Computed values

## GePtS$_2$Se$_2$ (Imm2, orthorhombic)
r²SCAN results
atomic volume: 21.5 A^3/atom

## TaIr$_5$ (Cmmm, orthorhombic), +0.75% biaxial strain parallel to (001)
HSE06 results
atomic volume: 14.6 A^3/atom

## KRbCdZn$_2$Se$_4$ (Cm, monoclinic)
SevenNet-l3i5+D3(BJ) (machine-learned potential) results
atomic volume: 26.2 A^3/atom

## PoSe$_2$ (C2/m, monoclinic)
rVV10 results
atomic volume: 29.8 A^3/atom

## zinc-blende gallium nitride, -1.5% [111] uniaxial strain
WC results
atomic volume: 11.7 A^3/atom
measured: unstrained GaN (P63mc): volume 11.52 Å³/atom (diffraction)

## SnGe2Si5 (P-42m), +2% uniaxial strain along [001]
PET-OMAD-S (machine-learned potential) results
atomic volume: 22.4 A^3/atom

## Mg$_2$HgZnS$_4$ (P3m1, trigonal)
r2SCAN+D3(BJ) results
atomic volume: 22.3 A^3/atom

## Al2Se2ClBr (Cm)
rVV10 results
atomic volume: 28.4 A^3/atom

## InGa$_5$Bi$_6$ (P3m1, trigonal)
r²SCAN results
atomic volume: 33.1 A^3/atom

## In$_4$Ga$_3$AlP$_8$ (P-4m2, tetragonal)
PBEsol results
atomic volume: 22.7 A^3/atom

## HfZr3S3Se5 (P3m1)
rVV10 results
atomic volume: 24.8 A^3/atom

## Cd$_3$Zn$_2$SSe$_4$ (R3m, rhombohedral)
SevenNet-l3i5 (machine-learned potential) results
atomic volume: 26.6 A^3/atom

## MgRhZn (Amm2, orthorhombic), +3% biaxial strain parallel to (100)
HSE06 results
atomic volume: 15.3 A^3/atom

## CaPb2Br6 (R-3m)
rVV10 results
atomic volume: 34.4 A^3/atom

## TaIr$_2$Ni (P4/mmm, tetragonal)
PET-OMat-S (machine-learned potential) results
atomic volume: 14.3 A^3/atom

## ScAgZnAl (F-43m, cubic), +1% biaxial strain parallel to (001)
MACE-MPA-0 (machine-learned potential) results
atomic volume: 17.3 A^3/atom